According to LDA, a 2D form of PbCl2 has a conduction-band effective mass of 0.38 m₀. According to PBEsol, hexagonal HfWN2 (P-6m2) has a D(E) averaged from about 0.2 eV below to about 0.2 eV above EF of 0.324 states/eV per atom and a mean magnitude of the group velocity on the Fermi surface of 2.842 10⁵ m/s. At the BLYP level, orthorhombic Mn5NiSnGe (Amm2) shows a magnetic moment of 1.11 μ_B/atom. At the GW (G₀W₀@PBE) level, Janus SnSSe (+3.6% axial strain in the [11-20] direction) shows a calculated bandgap of 0.91 eV. Experimentally, SnSSe (alloy, P-3m1) has a band gap of 1.59 eV (nanostructure, diffuse reflectance). At the PET-OMat-S+D3(BJ) (machine-learned potential) level, rhombohedral Mg2PBr (R3m) (at the lattice parameters of Mg2PI) shows a modulus of rigidity (Hill average) of 7.29 GPa, a VRH Young's modulus of 18.29 GPa, a second-order elastic constant C11 of 56.35 GPa, a second-order elastic constant C12 of 30.76 GPa, a second-order elastic constant C13 of 2.11 GPa and a second-order elastic constant C33 of 4.07 GPa. According to PBEsol, cubic MgHgAl4O8 (F-43m) has a mh* (harmonic average over directions) of 0.879 m₀. At the PBEsol level, A15 Nb3Si (Pm-3n) (at 2 GPa) shows a D(E) averaged from about 0.2 eV below to about 0.2 eV above EF of 1.269 states/eV per atom. According to SCAN, orthorhombic ordered WGe0.6Si1.4 (Fmm2) (+0.75% biaxial strain parallel to (001)) has a calculated bandgap of 0.00 eV. According to revPBE+U, tetragonal Sr2TiSnO6 (P4/mmm) has a calculated minimum direct band gap of 2.902 eV. According to PBEsol, orthorhombic CdZnSnO4 (Imma) (-3% axial strain in the [100] direction) has an elastic strain energy of 4.466 meV/atom and a σ_uniaxial (tensile > 0) of -3.566 GPa. According to LDA, orthorhombic Zn3CdS3Se (Amm2) has a compression modulus of 75 GPa. According to r2SCAN, tetragonal K2NaCl3 (I4/mmm) (-2% biaxial strain parallel to (001)) has a conduction-band effective mass of 0.45 m₀. At the PBEsol level, δ′-NbN (P63/mmc) ((0001) plane strained biaxially by +2.4%, remaining dimensions unchanged) shows a ⟨dNN⟩ of 2.225 Å, a shortest bond length from N to its first coordination sphere of 2.225 Å and a longest N–neighbour distance in the first coordination sphere of 2.225 Å. According to HSE06@PBE, orthorhombic SiO2 (Ima2) has a calculated bandgap of 7.46 eV. Measurements on SiO2 (phase not stated) find a band gap of 9.0 eV (indirect). At the r2SCAN level, SrRu2TiO6 (P4/mmm) shows a mean atomic volume of 11.6 Å³/atom. At the HSE06@PBE level, monoclinic BiSbS3 (Cm) shows a calculated bandgap of 0.81 eV. According to GW (G₀W₀@LDA), hexagonal WS2 (P63/mmc) (-0.8% biaxial strain parallel to (0001)) has a calculated bandgap of 1.38 eV. Experiment gives WS2 (layered van der Waals crystal, P63/mmc) a band gap of 1.4 eV (300 K, ionic liquid-gated ambipolar transistor transfer curves). According to PBEsol, LaAlH6 (R-3m) (+1% biaxial strain in the (0001) plane, other dimensions held) has a softest optical mode frequency at q = 0 (negative if unstable) of -196.9 cm^-1. At the r2SCAN level, BaCaSn2O6 (P4/mmm) shows a calculated minimum direct band gap of 2.250 eV. According to r2SCAN, trigonal In3P2As (P3m1) (remark: doubtful: it includes the strain energy of another functional's geometry) has a ΔHf of -0.38 eV atom⁻¹. At the LDA (VWN) level, rhombohedral BaTiO3 shows a calculated bandgap of 2.28 eV. Experimentally, BaTiO3 (P4mm) has a band gap of 3.4 eV (bulk). According to LDA, tetragonal NiS (P42/mmc) (at the lattice parameters of PtS) (remark: doubtful) has a D(E) averaged from about 0.2 eV below to about 0.2 eV above EF of 0.549 states/eV per atom. At the PBEsol level, a 2D form of CrPS4 (under an in-plane biaxial strain of -0.5%) shows a valence band maximum below the vacuum level of 5.62 eV. At the LDA level, orthorhombic Hf2ZrNbO8 (Pmm2) shows a mean atomic volume of 10.4 Å³/atom.